Computed values

DFT-LDA run on rock salt NbC finished: density of states within about 0.2 eV of the Fermi energy = 0.362 states/eV per atom, mean Fermi speed = 8.086 10⁵ m/s, direction-averaged ω_p = 7.506 eV, ⟨ρλ⟩ (orientational average) = 7.128 10⁻¹⁶ Ω m²
SCAN run on orthorhombic Ca3SiO in Imma finished: calculated bandgap = 0.28 eV; vs experiment: band gap = 0.87 eV (powder, diffuse reflectance)
r2SCAN meta-GGA run on ZrGe2 in P6222 finished: ρ_calc = 7.229 g/cm3, average nearest-neighbor distance = 2.784 Å, cell length a = 5.154 Å, cell parameter along the c axis = 7.083 Å, mean Zr-site bond distance (CN = 10) = 2.905 Å
HSE06 hybrid DFT run on trigonal Ni-Al compound NiAl2 in P-3m1 (remark: doubtful: it includes the strain energy of another functional's geometry) finished: heat of formation = -0.34 eV per atom
rSCAN run on rhombohedral PbTlTeI in R3m finished: electron band mass = 0.57 mₑ
DFT (PBEsol) run on MgZn3Se4 in R3m finished: V/N = 23.2 Å3/atom
HSE06 hybrid DFT run on tetragonal ordered La3Zn2Al0.5Ga0.5 in I4/mmm finished: heat of formation = -0.40 eV per atom
HSE06 hybrid DFT run on LaNiCuGa in R3m finished: elastic-constant Debye temperature T_D = 267.2 K
DD-r²SCANH run on monoclinic ordered NaAlS0.5Te0.5Se in C2, fixed Ag2Al2STeSe2 cell finished: calculated minimum direct band gap = 4.728 eV
SevenNet-0 (machine-learned potential) run on CaY2AlO in P4/mmm finished: lowest Γ-point phonon frequency excluding acoustic modes (imaginary reported as negative) = -107.5 cm⁻¹
r2SCAN meta-GGA run on Hg4Cd3Se2Te5 in R3m finished: ρ_calc = 6.834 g/cm3, average nearest-neighbor distance = 2.766 Å, cell length a = 4.568 Å, cell parameter along the c axis = 78.09 Å, mean Cd-site bond distance (CN = 4) = 2.787 Å
DFT-LDA run on rhombohedral sodium molybdenum bromide Na2MoBr6 in R-3 finished: density of states within about 0.2 eV of the Fermi energy = 0.618 states/eV per atom, spin polarization near E_F = 100 %, largest local magnetic moment (spin contribution) = 1.666 μ_B
DFT (PBEsol) run on rhombohedral lutetium lanthanum carbide LuLaC2 in R-3m finished: ρ_0λ within the basal plane = 9.033 10⁻¹⁶ Ω m², c-axis resistivity scaling figure of merit (ρ_0λ) = 7.800 10⁻¹⁶ Ω m², Poisson's ratio (Voigt–Reuss–Hill average) = 0.377, longitudinal sound speed in the polycrystalline material = 4.222 km/s, transverse acoustic velocity v_T in polycrystalline form = 1.877 km/s, elastic-constant Debye temperature T_D = 246.6 K
DFT (PBEsol) run on triclinic CsSiSe3 in P-1 (remark: without LO-TO splitting) finished: highest phonon wavenumber at q = 0 (without LO–TO splitting) = 458 cm⁻¹
HSE06 hybrid DFT run on tetragonal niobium titanium germanide NbTi3Ge2 in I4mm finished: heat of formation = -0.61 eV per atom
HSE12 run on trigonal tantalum zirconium titanium nitride TaZr3Ti2N6 in P-3m1 finished: density of states within about 0.4 eV of the Fermi energy = 0.310 states/eV per atom
r2SCAN meta-GGA run on orthorhombic ordered Sn0.375Ge0.625 in Pmm2 finished: density of states within about 0.2 eV of the Fermi energy = 0.048 states/eV per atom
HSE06 hybrid DFT run on tetragonal Sr-Rh-Ni-Ga compound SrRhNiGa2 in I-4m2 finished: heat of formation = -0.60 eV per atom
r²SCAN+rVV10 run on orthorhombic zirconium vanadium boride Zr2VB4 in Immm, under biaxial strain of -1.2% in the (001) plane finished: density of states within about 0.2 eV of the Fermi energy = 0.389 states/eV per atom, strain energy = 3.979 meV/atom, average in-plane stress (tensile positive) = -4.791 GPa
DFT (PBEsol) run on titanite-type CaGe2O5 in C2/c (remark: without LO-TO splitting) finished: highest phonon wavenumber at q = 0 (without LO–TO splitting) = 841 cm⁻¹
HISS run on orthorhombic Ta-Ru-Ni-Cu compound TaRuNiCu in Pmmm finished: bulk modulus K = 247 GPa
PET-OMat-S (machine-learned potential) run on tetragonal PbHf4SiAs6 in I-42m finished: C44 = 32.04 GPa, Poisson's ratio (Voigt–Reuss–Hill average) = 0.301, longitudinal sound speed in the polycrystalline material = 4.192 km/s, transverse acoustic velocity v_T in polycrystalline form = 2.238 km/s, elastic-constant Debye temperature T_D = 275.1 K
DFT (PBEsol) run on monoclinic cesium silver thorium sulfide Cs2Ag2ThS4 in C2/m finished: calculated minimum direct band gap = 1.431 eV
r²SCAN+SOC run on monoclinic zirconium tantalum carbide ZrTaC in P2_1/m finished: density of states within about 0.2 eV of the Fermi energy = 0.677 states/eV per atom
MACE-MPA-0 (machine-learned potential) run on tetragonal lanthanum nickel zinc germanide La2Ni4ZnGe3 in P-4m2 finished: heat of formation = -0.64 eV per atom
rVV10 run on trigonal Pt2NbS5Se in P3m1 finished: calculated bandgap = 0.00 eV
DFT (PBEsol) run on LaNaOSe in P4/nmm finished: bulk modulus K = 59 GPa
r²SCAN50 run on rhombohedral AuSr2O2Cl in R-3m finished: calculated bandgap = 6.83 eV
PET-OMAD-S (machine-learned potential) run on LiScTe2 in P-3m1 finished: bulk modulus K = 33 GPa
r2SCAN meta-GGA run on Ba3Sn2PbO9 in P-3m1 finished: heat of formation = -2.27 eV per atom
DFT (PBEsol) run on orthorhombic Na2SICl3Br2 in Fmm2 (remark: doubtful) finished: hole effective mass (harmonic mean over directions) = 0.923 mₑ
PET-OMat-S (machine-learned potential) run on tetragonal magnesium zinc tungsten arsenide MgZn2WAs4 in I-42m finished: lowest Γ-point phonon frequency excluding acoustic modes (imaginary reported as negative) = 56.65 cm⁻¹